Calculated properties

compound; symmetry; case; functional; remark; result; lab value
scandium telluride ScTe; P63/mmc; uniaxial strain ε = +3% along [0001]; LDA; doubtful: the average over energy may be far from the value at the Fermi level itself, and can even change the other way; density of states within about 0.2 eV of the Fermi level 0.564 states/eV per atom; -
Rh; -; -; PBEsol; -; "density of states within about 0.2 eV of the Fermi level 1.286 states/eV per atom; mean Fermi velocity 6.147 10⁵ m/s; shear modulus (Hill average) 170.6 GPa; Young's modulus (Hill average) 428.3 GPa; elastic constant C11 461.4 GPa; elastic constant C12 206.0 GPa"; shear modulus 147 GPa (fcc, 298 K, annealed), Young's modulus 378 GPa, C11 412.6 GPa (single crystal, 300 K), C12 194 GPa (fcc, 300 K)
RuNiAl2 intermetallic; P4/mmm; (001)-plane biaxial strain: -3%; PBEsol; -; "density of states within about 0.2 eV of the Fermi level 0.353 states/eV per atom; mean Fermi velocity 5.425 10⁵ m/s; energy relative to the unstrained cell 25.28 meV/atom; mean in-plane stress, positive in tension -10.97 GPa"; -
ordered Ba0.5Sr0.5NbO3; P4/mmm; -; PBEsol; -; density of states within about 0.2 eV of the Fermi level 0.242 states/eV per atom; -
titanium tin sulfide TiSnS4; P-4m2; lattice fixed to that of HfSnS4; PBE; doubtful; density of states within about 0.2 eV of the Fermi level 0.095 states/eV per atom; -
AuCuSn8 intermetallic; C222; uniaxial strain ε = -1% along [010]; PBE; -; density of states within about 0.2 eV of the Fermi level 0.435 states/eV per atom; -
1T-TiSe2; P-3m1; +1.5% biaxial strain in the (0001) plane, other dimensions held; PBE+D2; -; "density of states within about 0.2 eV of the Fermi level 0.301 states/eV per atom; mean Fermi velocity 3.834 10⁵ m/s"; -
ThPd; Pnma; +1.5% biaxial strain in the (001) plane; PBEsol; -; "density of states within about 0.2 eV of the Fermi level 0.844 states/eV per atom; energy relative to the unstrained cell 2.471 meV/atom; mean in-plane stress, positive in tension 1.130 GPa"; -
delta-VN; -; -; TPSS; -; density of states within about 0.2 eV of the Fermi level 0.856 states/eV per atom; -
TiReS3Se; P3m1; -; PBE; doubtful: the smearing may have much effect on the result; "density of states within about 0.2 eV of the Fermi level 0.824 states/eV per atom; largest spin moment on one atom 0.001 μB"; -
manganese oxide MnO; P42/mmc; -; PBE+U; not the ground state; "density of states within about 0.2 eV of the Fermi level 0.414 states/eV per atom; mean Fermi velocity 3.589 10⁵ m/s; spin polarisation near the Fermi level 22.19 %; largest spin moment on one atom 4.093 μB"; MnO (Fm-3m): ordered moment 5 μB (for Mn, neutron diffraction)
MgLaHg2 intermetallic; Fm-3m; uniaxial strain ε = -1% along [110]; PBEsol; -; "density of states within about 0.2 eV of the Fermi level 0.499 states/eV per atom; mean Fermi velocity 7.094 10⁵ m/s"; -
ruthenium iridium silicide RuIr2Si6; I4/mmm; lattice fixed to that of RuCo2Si6; LDA; -; density of states within about 0.2 eV of the Fermi level 0.372 states/eV per atom; -
NbTeSe; -; sheet; r2SCAN+rVV10; -; density of states within about 0.2 eV of the Fermi level 0.930 states/eV per atom; -
ordered ScTa0.5Nb0.5Ag2; Pmm2; -; LDA; -; density of states within about 0.2 eV of the Fermi level 1.107 states/eV per atom; -
CuNb intermetallic; Pm-3m; -; revPBE; doubtful; density of states within about 0.2 eV of the Fermi level 0.666 states/eV per atom; -
ordered PtNiGe0.5Si1.5; Pm; uniaxial strain ε = +3.6% along [001]; MS2; -; density of states within about 0.2 eV of the Fermi level 0.294 states/eV per atom; -
bismuth antimonide BiSb; F-43m; -; PBE+D3; -; "density of states within about 0.2 eV of the Fermi level 0.509 states/eV per atom; energy relative to the R3m structure 314.3 meV/atom"; -
SrGeTeSe6; P312; -; r²SCAN; doubtful; density of states within about 0.2 eV of the Fermi level 0.231 states/eV per atom; -
SbTe4; P4/mcc; -; PBE; doubtful; density of states within about 0.2 eV of the Fermi level 0.347 states/eV per atom; -
NaCl-type ErS; -; -; r²SCAN; not the ground state; "density of states within about 0.2 eV of the Fermi level 3.472 states/eV per atom; mean Fermi velocity 0.713 10⁵ m/s; spin polarisation near the Fermi level -92.96 %; largest spin moment on one atom 2.442 μB"; -
titanium vanadium germanide TiVGe2; Pmmm; under an applied pressure of 3 GPa; LDA (VWN); -; density of states within about 0.2 eV of the Fermi level 0.719 states/eV per atom; -
Zn6Sb3As; R-3m; -; PBEsol; -; density of states within about 0.2 eV of the Fermi level 0.275 states/eV per atom; -
Ag; Fm-3m; at 6 GPa; r²SCAN; -; "density of states within about 0.2 eV of the Fermi level 0.248 states/eV per atom; mean Fermi velocity 14.98 10⁵ m/s"; -